Calculated properties

orthorhombic Ti₂VB₄ (Imm2, no. 44) | r2SCAN meta-GGA | r2SCAN electron-phonon resistivity at 300 K in the lowest-resistivity direction: 8.88 μΩ·cm | resistivity anisotropy ρ_max/ρ_min (r2SCAN): 2.12 | ρph(77 K) from Ziman's formula with r2SCAN: 0.45 μΩ·cm | temperature coefficient of the phonon-limited resistivity at 300 K in r2SCAN: 0.517 % per K | Drude scattering time τ at 300 K: 22.5 fs | ħω_p (r²SCAN): 4.07 eV
fluorite-type platinum dialuminide (Fm3̄m, no. 225) | r2SCAN meta-GGA | enthalpy of formation: -1.0 eV/atom; vs experimental value: formation enthalpy -252 kJ/mol, or -0.8706 eV/atom (quoted from the de Boer and Pretorius compilations)
tetragonal BaPt₂B (P4/mbm, no. 127), wavelength: 633, thickness: 10 | DFT (PBEsol) | CIELAB a*: 2 | b*: -5 | CIELAB chroma C*ab: 5 | flat-surface absorptance averaged over the solar spectrum: 63 % | T_vis (daylight, 10 nm thick film): 42 % | photon-energy span of the hyperbolic band: 0.00 eV
Ba2BiSbBr2 (P-4m2) | r²SCAN+rVV10 | enthalpy of formation: -1.7 eV/atom
monoclinic PbPdSi(P₂O₇)₂ (P2₁/m, no. 11) | r²SCAN+rVV10 | mass density: 4.67 g cm⁻³ | E_hull (compound itself excluded from the hull): -7 meV atom⁻¹ | cohesion energy: 5.41 eV/atom
tetragonal Ba₄ZnSn₂WO₁₂ (P4/mmm, no. 123), carriers: holes | HSE06 hybrid DFT (remark: or more) | largest eigenvalue of the HSE06 hole effective mass tensor: 50 mₑ
hexagonal SrIn₃ (P6₃/mmc, no. 194) | r2SCAN meta-GGA | theoretical Eg: 0.0 eV
LuPt (Pnma) | r2SCAN meta-GGA | cell volume per atom: 21 Å^3/atom